Calculated properties

ScTaSiGe (Pmc21) was studied in SevenNet-l3i5 (machine-learned potential) (remark: without LO-TO splitting), where its ω_max(Γ) equals 381 cm^-1. WS2 (No. 194) ((0001) biaxial strain, ε = -1.5%) was studied in DFT-LDA, where its calculated Eg equals 0.9 eV. As measured, WS2 (layered van der Waals crystal, P63/mmc) has a band gap of 1.4 eV (300 K, ionic liquid-gated ambipolar transistor transfer curves). Within r²SCAN, Ag3In (P-3m1) (+1.2% biaxial strain in the (0001) plane) is found to have an a of 3.064 Å, a lattice constant c of 9.423 Å, a mass density of 9.503 g cm⁻³, an avg. NN distance rNN of 2.913 Å, a shortest bond length from In to its first coordination sphere of 3.014 Å and a longest In bond length in the first coordination shell of 3.064 Å. GeSc2Se2Te2 (No. 5) was studied in HSE, where its calculated Eg equals 0.8 eV. CsCl-type MgAg ((001) biaxial strain, ε = -1.5%) was studied in GGA-PBE, where its calculated Eg equals 0.0 eV. In experiments on unstrained MgAg (Pm-3m), the band gap is 0 eV (metallic, no gap). W4S7Se (No. 156) (uniaxially strained by +0.8% along [1-100]) was studied in PET-OMat-S+D3(BJ) (machine-learned potential), where its volume equals 18 Å3/atom. Ba2TiSnO6 (No. 123) was studied in PET-OMAD-S (machine-learned potential), where its volume equals 13 Å3/atom. Within GW (G₀W₀@LDA), cubic perovskite CsMgF3 is found to have a calculated Eg of 10.6 eV. Within SCAN, Co4GeSi3 (R3) (remark: doubtful: it includes the strain energy of another functional's geometry) is found to have a formation energy of -0.4 eV/atom. Ni2GaAs (No. 31) was studied in GGA-PBE, where its formation energy equals -0.3 eV/atom. Li2HfO3 (No. 12) ((001) biaxial strain, ε = +2%) was studied in HSE06@PBE, where its calculated Eg equals 6.0 eV. Within rev-vdW-DF2, WSnTe4 (No. 156) is found to have a volume of 29 Å3/atom.